Within GGA-PBE, AlBSb2 (R3m) is found to have a formation enthalpy of 0.31 eV per atom.
Within PET-OMAD-S (machine-learned potential), HfN5Nb4 (No. 87) (+1.5% shear strain between [001] and [100]) is found to have an E_strained − E_unstrained of 0.701 meV atom⁻¹ and a shear stress of 1.352 GPa.
Within GGA-PBEsol, stishovite (O2Si) (remark: doubtful: it includes the strain energy of another functional's geometry) is found to have an energy difference ΔE with respect to the C2 phase of 12.25 meV atom⁻¹.
18R-ZnS (R3m) was studied in Stillinger-Weber (force field), where its V/N equals 19.7 Å3/atom. In experiments on ZnS (4-layer polytype, P63mc), the volume is 19.81 Å³/atom (diffraction).